Calculated properties

orthorhombic KHS (Pmc2_1, orthorhombic) was studied in evGW0@r2SCAN, where its calculated energy band gap equals 6.14 eV.

Within TPSSh, trigonal ZrHf4S6Se4 (P3m1, trigonal) (pressurized to 0.5 GPa) is found to have a calculated energy band gap of 1.11 eV.

In the lab, InAgTe2 (chalcopyrite, I-42d) at ambient pressure shows a band gap of 0.96 eV. tetragonal InAgTe2 (I-42d, tetragonal) (pressurized to 2 GPa) was studied in DFT-HSE06, where its calculated energy band gap equals 1.09 eV.

Within DFT-HSE06, tetragonal Pd3Sc2Y (P4/mmm, tetragonal) (pressurized to 10 GPa) is found to have a calculated energy band gap of 0.00 eV.

tetragonal Sn2AgCuPd4 (P4/nmm, tetragonal) (pressurized to 4 GPa) was studied in WC, where its calculated energy band gap equals 0.00 eV.

Within DFT-HSE06, monoclinic Cu2AgNi (P2/m, monoclinic) is found to have a calculated energy band gap of 0.00 eV.

1T-NiLi2O2 (up-up-down magnetic order) was studied in DFT-HSE06, where its calculated energy band gap equals 4.94 eV.

Within HSE06+D3(BJ), tetragonal NbTiTe (P4/nmm, tetragonal) is found to have a calculated energy band gap of 0.00 eV.

Experiment gives unstrained SrLaCuS3 (alloy, Pnma) a band gap of 1.86 eV (diffuse reflectance). Within DFT-PBEsol, SrLaCuS3 (Cmcm) (+1.6% uniaxial strain along [010], other dimensions held) is found to have a calculated energy band gap of 1.34 eV.

Zr4FeNiSb2 (Pm) (on the lattice of Zr4FeNiAs2) was studied in DFT-HSE06, where its calculated energy band gap equals 0.00 eV.

When unstrained YVO4 (I41/amd) is measured, the optical gap is 4.0 eV (approximate absorption edge). Within DFT-HSE06, YVO4 (I41/amd) (+2% biaxial strain in the (100) plane, other dimensions held) is found to have a calculated energy band gap of 4.49 eV.

orthorhombic CoFePd2 (Imm2, orthorhombic) was studied in PBEsol+DMFT, where its calculated energy band gap equals 0.00 eV.

Within GW (G₀W₀@r2SCAN), Cs2InBiI6 (Fm-3m) (+3% biaxial strain in the (111) plane, other dimensions held) is found to have a calculated energy band gap of 1.69 eV.

monoclinic Ba2SiTeSe3 (P2_1/m, monoclinic) was studied in B3LYP, where its calculated energy band gap equals 3.09 eV.

Within DFT-HSE06, trigonal W4TiSi3C8 (P3m1, trigonal) is found to have a calculated energy band gap of 0.00 eV.

In the lab, unstrained SnTe (NaCl type, Fm-3m) shows a band gap of 0.18 eV (at L). rock salt SnTe (Fm-3m, cubic) (under uniaxial strain of -2.4% in the [001] direction, other dimensions fixed) was studied in DFT-PBEsol, where its calculated energy band gap equals 0.00 eV.

Within DFT-r2SCAN, MgCuMo2O8 (P2) is found to have a calculated energy band gap of 0.32 eV.

Within DFT-r2SCAN, Lu2CrAlO6 (P4/mmm) (remark: not the ground state) is found to have a calculated energy band gap of 1.41 eV.

orthorhombic Al3Zn3Zr2 (Pmmm, orthorhombic) (+0.75% (100) biaxial strain) was studied in DFT-r2SCAN, where its calculated energy band gap equals 0.00 eV.

Within r2SCAN0, trigonal SrNa2Se2 (P-3m1, trigonal) (-2% (11-20) biaxial strain) is found to have a calculated energy band gap of 4.40 eV.

rhombohedral InSbF6 (R-3, rhombohedral) (in the unit cell of InAsF6) was studied in DFT-HSE06 (remark: doubtful: two programs disagree under PBEsol), where its calculated energy band gap equals 4.28 eV.

Within WC, rhombohedral SnLa2CaO6 (R-3, rhombohedral) is found to have a calculated energy band gap of 3.86 eV.

tetragonal Hg5Cu4Mn (P4/mmm, tetragonal) (+2.4% (001) biaxial strain) was studied in vdW-DF2, where its calculated energy band gap equals 0.00 eV.

hexagonal TlF (P6_3/mmc, hexagonal) was studied in rev-vdW-DF2, where its calculated energy band gap equals 2.88 eV.